Simulation summary

## Ag2CuSn (#11)
DFT-r2SCAN results
separation of the closest pair of atoms: 2.701 Å

## Sn2AsP (P4/mmm)
DFT-PBEsol results
remark: doubtful
density of states within about 0.4 eV of the Fermi energy: 0.342 states/eV per atom

## ordered In0.75Ga0.25P0.5As0.5 (#156), neutral In-site vacancy (V_In) (next to 4 P), vs. pure elements, 32 atoms/cell
DFT-PBEsol results
remark: doubtful
ΔEf: 3.79 eV

## Pb2WO5 (C2/m)
DFT-PBEsol results
computed width of the largest electronic gap close to EF: 2.827 eV
computed gap between the highest occupied and lowest unoccupied levels: 2.827 eV
lab value: band gap = 3.9 eV (powder, UV/Vis reflectance absorption edge)

## ordered Sc0.5Al0.5N (#123), (1 1 0) face, 4.3 Å thick layer
DFT-PBE results
valence band maximum below the vacuum level: 3.54 eV

## In2GaAl3P6 (#8)
DFT-PBEsol results
volume per atom: 21.9 Å³/atom

## AlB2-type TaB2 (P6/mmm)
DFT-r2SCAN results
maximum phonon frequency at Γ (simulation cell): 802.0 1/cm

## In4GaAl2P7 (#160), Zn substituting for In (Zn_In) (site 3 of 4), 8.33% Zn doping
DFT-PBEsol results
lattice parameter a: 4.000 Å
unit cell dimension c: 69.16 Å
average distance from the dopant site to its 4 nearest neighbors: 2.355 Å
volume change per atom: -1.440 %

## Ga3PAsSb (Imm2)
DFT (LDA) results
hole eff. mass (directional harmonic avg.): 0.075 m₀
Hill shear modulus: 42.61 GPa
Hill-averaged Young's modulus: 106.6 GPa
Poisson's ratio νH in the Hill approximation: 0.251
theoretical Vickers hardness (Hv, empirical model): 6.434 GPa

## WMo2VS8 (#25)
GFN1-xTB (tight binding) results
remark: doubtful: it relaxed to a cell whose proportions differ from the given one's by over 8%
density of states within about 0.4 eV of the Fermi energy: 0.446 states/eV per atom
Hill shear modulus: 23.77 GPa
Hill-averaged Young's modulus: 61.78 GPa
Poisson's ratio νH in the Hill approximation: 0.299

## ZrN (#194)
DFT-PBEsol results
volume per atom: 12.3 Å³/atom
lab value: ZrN (Fm-3m): volume = 11.99 Å³/atom (diffraction)

## BaMg2Zn2Si3 (#115), neutral Si-site vacancy (V_Si) (5-fold site), vs. pure elements, 32 atoms/cell
DFT-r2SCAN results
remark: doubtful: it includes the strain energy of another functional's geometry
ΔEf: 1.42 eV

## HfZrN (#31), (1 0 0) face, 4.9 Å thick layer
DFT (LDA) results
work function Φ: 3.12 eV

## SnGeSb2Te5 (#8), neutral Te-site vacancy (V_Te) (site 4 of 5), supercell of 36 atoms
DFT-PBEsol results
computed gap between the highest occupied and lowest unoccupied levels: 0.000 eV

## ordered W0.5Mo0.5 (#74), (0 1 0) face, 4.4 Å thick layer
DFT-PBEsol results
⟨dNN⟩: 2.564 Å
separation of the film's two opposite outermost atomic planes: 2.061 Å
separation of the closest pair of atoms: 2.564 Å

## GeO (#129), ultrathin sheet, 2-layer-thick film
rev-vdW-DF2 results
valence band maximum below the vacuum level: 5.19 eV